formula & space group & system & observed & theory & remark & atomic volume [Å³/atom] \\
\hline
Al$_{5}$InN$_{4}$As$_{2}$ & Cm & [001] axis strained uniaxially by +2.4% & - & PET-MAD-S 1.6 (machine-learned potential) & - & 14.7 \\
In$_{2}$NAs & P3m1 & - & - & PET-OMat-S (machine-learned potential) & - & 22.3 \\
SnGe (tin germanide) & F$\bar{4}$3m & - & - & PBE & - & 30.3 \\
Cd4SeS3 & P-43m & - & - & PBEsol & - & 25.6 \\
Ta4Nb3C7 & R-3m & -2% biaxial strain in the (0001) plane & - & PBE & - & 10.9 \\
InFeO$_{3}$ (indium iron oxide) & Cmcm & - & InFeO3 (P63/mmc): volume = 11.67 Å³/atom (296 K, diffraction) & PBE+U & - & 12.2 \\
intermetallic Ti$_{2}$TaNbCo$_{8}$ & R3m & [11$\bar{2}$0] axis strained uniaxially by +3% & - & PBEsol & - & 12.1 \\
Nb$_{4}$AsP$_{3}$ & C2 & +0.8% equibiaxial strain in (001) & - & BLYP & - & 17.6 \\
GaAlAs$_{2}$ (gallium aluminum arsenide) & P3m1 & - & - & PBEsol & - & 22.8 \\
KInClBr & P4mm & -1% biaxial strain in the (100) plane & - & MACE-MPA-0 (machine-learned potential) & - & 30.4 \\
Ti$_{2}$WNbO$_{8}$ & No. 71 & +4.5% axial strain in the [100] direction & - & CHGNet 0.3.0 (machine-learned potential) & - & 11.6 \\
CuGaCr$_{2}$Se$_{6}$ (copper gallium chromium selenide) & R3 & - & - & SevenNet-0 (machine-learned potential) & doubtful: it relaxed to a cell whose proportions differ from the given one's by over 8% & 22.3 \\
SbVS$_{4}$ & P$\bar{6}$m2 & - & - & rVV10 & - & 20.9 \\
Al$_{5}$BP$_{6}$ & P3m1 & - & - & r²SCAN & - & 19.1 \\
intermetallic LuTbCr$_{4}$ & F$\bar{4}$3m & - & - & PBEsol & - & 15.3 \\
YScIn2N4 & Cm & -1% biaxial strain in the (100) plane & - & r²SCAN & - & 12.7 \\